{"formula": "GdIr2Si2", "sg": "I4/mmm", "case": "+2% biaxial strain in the (001) plane, other dimensions held", "xc": "PET-OMat-S (machine-learned potential)", "highest Γ-point phonon frequency of the simulation cell [cm-1]": 419.0, "E(ε) − E(0) [meV/atom]": 16.74, "average of the two in-plane principal stresses (tension taken as positive) [GPa]": 7.503}
{"formula": "Ba₂SrSiO₅", "sg": "I4/mcm", "xc": "r2SCAN meta-GGA", "highest Γ-point phonon frequency of the simulation cell [cm-1]": 904.7}
{"formula": "Pd₂AlGa", "sg": "P4/mmm", "xc": "MACE-MPA-0 (machine-learned potential)", "highest Γ-point phonon frequency of the simulation cell [cm-1]": 258.7, "excess enthalpy over a mechanical mixture of Pm-3m PdAl and Pm-3m PdGa [meV/atom]": 3.791}
{"formula": "GaS₂", "sg": "P1", "xc": "PET-OMAD-S (machine-learned potential)", "highest Γ-point phonon frequency of the simulation cell [cm-1]": 462.4}
{"formula": "AgCdICl₂", "sg": "Cm", "xc": "DFT (PBEsol)", "highest Γ-point phonon frequency of the simulation cell [cm-1]": 239.8}
{"formula": "K2CdBr2Cl2", "sg": "C2/m", "xc": "r2SCAN meta-GGA", "highest Γ-point phonon frequency of the simulation cell [cm-1]": 234.7}
{"formula": "mercury(I) tungstate (Hg₂WO₄)", "sg": "C2/c", "xc": "DFT (PBEsol)", "highest Γ-point phonon frequency of the simulation cell [cm-1]": 886.6}
{"formula": "Cd₂ZnSeSTe", "sg": "Imm2", "xc": "r2SCAN meta-GGA", "highest Γ-point phonon frequency of the simulation cell [cm-1]": 276.8, "excess enthalpy over a mechanical mixture of I-4m2 Cd₂ZnS₂Te and I-4m2 Cd₂ZnSe₂Te [meV/atom]": 3.138}
{"formula": "AgAuZnGeSe₄", "sg": "I-4", "xc": "DFT-LDA", "highest Γ-point phonon frequency of the simulation cell [cm-1]": 253.7}
{"formula": "L12 scandium trialuminide", "observed": "Poisson's ratio = 0.201", "xc": "r2SCAN meta-GGA", "highest Γ-point phonon frequency of the simulation cell [cm-1]": 353.5, "Poisson's ratio (Voigt–Reuss–Hill average)": 0.169, "longitudinal wave velocity of the polycrystalline aggregate [km/s]": 8.102, "polycrystalline shear wave velocity [km/s]": 5.114, "θD from the mean sound velocity [K]": 650.8}
{"formula": "In₄BAsP₂Sb₂", "sg": "Cm", "xc": "r2SCAN meta-GGA", "highest Γ-point phonon frequency of the simulation cell [cm-1]": 645.9, "excess enthalpy over a mechanical mixture of Cm In₄BAs₃Sb₂ and Cm In₄BP₃Sb₂ [meV/atom]": -2.560}
{"formula": "LiGeAs", "sg": "R3m", "xc": "PET-OMat-S (machine-learned potential)", "highest Γ-point phonon frequency of the simulation cell [cm-1]": 266.5}
{"formula": "In2Sn2BiSb", "sg": "P-4m2", "xc": "DFT-LDA", "remark": "doubtful: the cells may differ in a second way, such as a distortion that only some of them made, so their differences needn't come from the stated change", "highest Γ-point phonon frequency of the simulation cell [cm-1]": 113.7}
{"formula": "Hf4Ti4BiAsSb2", "sg": "Amm2", "xc": "PET-OMAD-S (machine-learned potential)", "highest Γ-point phonon frequency of the simulation cell [cm-1]": 309.6}
{"formula": "AgCuZnSiTeSe₃", "sg": "P1", "xc": "HSE06 hybrid DFT", "highest Γ-point phonon frequency of the simulation cell [cm-1]": 391.1, "excess enthalpy over a mechanical mixture of I-4 AgCuZnSiSe₄ and I-4 AgCuZnSiTe₄ [meV/atom]": 11.02}
{"formula": "SrPbO₂", "sg": "P4mm", "xc": "DFT-LDA", "highest Γ-point phonon frequency of the simulation cell [cm-1]": 445.3}
{"formula": "Ta2CrRuN2", "sg": "P4mm", "xc": "PET-OMat-S (machine-learned potential)", "highest Γ-point phonon frequency of the simulation cell [cm-1]": 572.7, "excess enthalpy over a mechanical mixture of P4/nmm TaCrN and P4/nmm TaRuN [meV/atom]": 18.80}
{"formula": "Sr2SbAsH2", "sg": "Pm", "xc": "SevenNet-0+D3(BJ) (machine-learned potential)", "remark": "doubtful: it relaxed to a cell whose proportions differ from the given one's by over 8%", "highest Γ-point phonon frequency of the simulation cell [cm-1]": 2344}
{"formula": "KRbZnSnTe4", "sg": "I222", "xc": "DFT (PBEsol)", "highest Γ-point phonon frequency of the simulation cell [cm-1]": 196.3, "excess enthalpy over a mechanical mixture of I-42m Rb₂ZnSnTe₄ and I-42m K₂ZnSnTe₄ [meV/atom]": 2.104}
{"formula": "As₃PTe₆", "sg": "Pm", "xc": "r2SCAN+D3(BJ)", "remark": "doubtful: the cells may differ in a second way, such as a distortion that only some of them made, so their differences needn't come from the stated change", "highest Γ-point phonon frequency of the simulation cell [cm-1]": 266.5}
{"formula": "Ga₄As₃P", "sg": "Amm2", "xc": "DFT-LDA", "highest Γ-point phonon frequency of the simulation cell [cm-1]": 372.4, "excess enthalpy over a mechanical mixture of P42/mnm GaAs and P42/mnm GaP [meV/atom]": 4.681}
{"formula": "anatase-type zirconium oxide", "sg": "I4₁/amd", "xc": "r2SCAN meta-GGA", "highest Γ-point phonon frequency of the simulation cell [cm-1]": 788.0}
{"formula": "KLiAg3NBr2", "sg": "R3m", "xc": "PET-OMat-S (machine-learned potential)", "highest Γ-point phonon frequency of the simulation cell [cm-1]": 524.5}
{"formula": "La₂GaAl₂Sn", "sg": "Amm2", "xc": "MACE-MPA-0 (machine-learned potential)", "highest Γ-point phonon frequency of the simulation cell [cm-1]": 346.3}
{"formula": "Ca₂PbTe₃", "sg": "Immm", "xc": "HSE06 hybrid DFT", "highest Γ-point phonon frequency of the simulation cell [cm-1]": 188.9}
{"formula": "Mg₅CdTe₆", "sg": "Pm", "xc": "HSE06 hybrid DFT", "highest Γ-point phonon frequency of the simulation cell [cm-1]": 275.1, "excess enthalpy over a mechanical mixture of R3m MgTe and R3m CdTe [meV/atom]": 0.527}
{"formula": "ZrTiS₄", "sg": "Imma", "xc": "r2SCAN meta-GGA", "highest Γ-point phonon frequency of the simulation cell [cm-1]": 356.7}
{"formula": "CsLiCuAgBr₄", "sg": "C2", "xc": "HSE06 hybrid DFT", "highest Γ-point phonon frequency of the simulation cell [cm-1]": 302.4, "excess enthalpy over a mechanical mixture of I222 CsLiCu₂Br₄ and I222 CsLiAg₂Br₄ [meV/atom]": 0.922}
{"formula": "Co₃Cu", "sg": "Immm", "xc": "MACE-MPA-0 (machine-learned potential)", "highest Γ-point phonon frequency of the simulation cell [cm-1]": 234.5}
{"formula": "Sc₂MnAgC", "sg": "P4/mmm", "case": "uniaxial ε_[001] = +1.5%, ε⊥ = 0", "xc": "MACE-MPA-0 (machine-learned potential)", "highest Γ-point phonon frequency of the simulation cell [cm-1]": 551.1, "E(ε) − E(0) [meV/atom]": 1.309, "stress along the uniaxial loading direction (positive for tension) [GPa]": 1.685}
{"formula": "MgAu₂S₄", "sg": "I4₁/a", "xc": "DFT (PBEsol)", "highest Γ-point phonon frequency of the simulation cell [cm-1]": 373.8}
{"formula": "Mg₂HgS₃", "sg": "Cc", "xc": "DFT (PBEsol)", "highest Γ-point phonon frequency of the simulation cell [cm-1]": 349.3}